CaAl2S4 (I422), +0.8% uniaxial strain along [100] by HSE → average electron effective mass 0.46 m₀
VNi2Al (Fm-3m) by r²SCAN → c44 121.5 GPa, Poisson's ratio (Voigt–Reuss–Hill average) 0.351
Ru1 V1 (Imma) by PET-OMat-S (machine-learned potential) → volume per atom 13.6 Å^3/atom [expt.: Ru1 V1 (Pm-3m): volume = 13.37 Å³/atom (diffraction)]
lead hafnium oxide (Amm2) by r²SCAN → average electron effective mass 0.34 m₀
Al1 Ga1 S4 Zn1 (I-4), (001) plane strained biaxially by -2.4% by MACE-MPA-0 (machine-learned potential) → volume per atom 21.1 Å^3/atom
RhCuAl4 (C2/m) by GGA-PBEsol → formation energy per atom -0.42 eV atom⁻¹
Ba3 Ge3 Pb2 Sb1 Sr3 (C2), (010) plane strained biaxially by +1% by HSE12s → theoretical band gap 0.00 eV
Co3 Fe3 Ni5 Pd1 (Pmm2), at p = 16 GPa by AM05 → net spin moment 1.34 μB per atom